TaNbGa₂ [Pm, no. 6]; AM05; computed band gap 0.0 eV
Hf₃ZrC₄ [Pmmm, no. 47]; DFT-r2SCAN; computed band gap 0.0 eV
Al₃NP₂ [P3m1, no. 156], -3% biaxial (0001) strain at constant perpendicular cell length; TPSS; computed band gap 0.2 eV
SbO₂At [Cmcm, no. 63]; HISS; computed band gap 0.0 eV
2H-WS₂ [P6₃/mmc, no. 194], -1.5% uniaxial deformation along [11̄00]; B3LYP; computed band gap 2.1 eV [observed: unstrained WS2 (P63/mmc): band gap = 1.4 eV (indirect, bulk)]
Mo₂TiS₃Se₃ [R3, no. 146], at the lattice parameters of Zr₂TiS₃Se₃; HSEsol; computed band gap 0.0 eV
Al3GaO6 [Pc], +1% uniaxial strain along [010]; HISS; computed band gap 7.5 eV [observed: Al3GaO6 (alloy, R-3c): band gap = 7.88 eV (film, XPS energy-loss onset)]
Mg3ZnO4 [Pm-3m], at 20 GPa; DFT-HSE06; computed band gap 4.8 eV
CsCl-type SrTe [Pm3̄m, no. 221]; GW (G0W0@HSE06); computed band gap 1.6 eV [observed: SrTe (Fm-3m): smallest direct gap = 3.6 eV (optical spectroscopy)]
TiVSi [P4/nmm, no. 129], +2% uniaxial deformation along [100]; DFT-HSE06; computed band gap 0.0 eV
WMoCo₂ [Cmmm, no. 65]; DFT-HSE06; computed band gap 0.0 eV
Cu4Ta3NbO12 [C2]; DFT-r2SCAN; computed band gap 1.6 eV
CdHgZnS3 [Cm]; DFT-HSE06; computed band gap 1.7 eV
PdNiSi₂ [Pmn2₁, no. 31], at the lattice parameters of CoNiSi₂; DFT-HSE06; computed band gap 0.0 eV
HfTiP [P4/nmm, no. 129]; r²SCAN+SOC; computed band gap 0.0 eV
Sb2S2Se [R-3m], at 1.5 GPa; DFT (LDA); computed band gap 0.0 eV [observed: Sb2S2Se (alloy, Pnma): band gap = 1.42 eV (film, optical transmission)]
NbRhAl₂ [P4/mmm, no. 123]; DFT-HSE06; computed band gap 0.0 eV
Cs₂SrCdBr₆ [Fm3̄m, no. 225]; r²SCAN+rVV10; computed band gap 3.6 eV
K₂ZrRuO₆ [Amm2, no. 38]; DFT-HSE06; computed band gap 0.0 eV
NaSe [Immm, no. 71]; DFT-PBEsol; computed band gap 0.0 eV
Na₃InI₆ [R3̄, no. 148]; r²SCAN+D3(BJ)-ATM; computed band gap 2.0 eV
t-HfO₂, shear strain of +5.4% between the [001] and [110] directions; DFT-HSE06; computed band gap 6.4 eV [observed: unstrained HfO2 (amorphous): band gap = 5.7 eV (electron energy loss spectroscopy)]
HfIrBi [F-43m], on the lattice of HfCoBi; DFT-r2SCAN (remark: doubtful: two programs disagree under PBEsol); computed band gap 0.9 eV
Pt₁₀CuNi [Imm2, no. 44]; DFT-HSE06; computed band gap 0.0 eV